Computed values

At the DFT-HSE06 level, monoclinic LuYLi₂SeS₃ in Pm shows a computed band gap of 2.8 eV.
According to HSE06+D3(BJ), trigonal GaInSSe in P3m1 has a computed band gap of 1.3 eV.
At the DFT (LDA) level, 8H-zinc sulfide (-3.6% biaxial strain parallel to (101̄0)) shows a computed band gap of 1.9 eV. Measurements on unstrained ZnS (8H, P63mc) find a band gap of 3.83 eV.
According to DFT-PBEsol, tetragonal magnesium orthosilicate (Mg₂SiO₄) in I4̄2d has a computed band gap of 4.6 eV. When Mg2SiO4 (Pnma) is measured, the optical gap is 8.4 eV (optical absorption and reflectivity).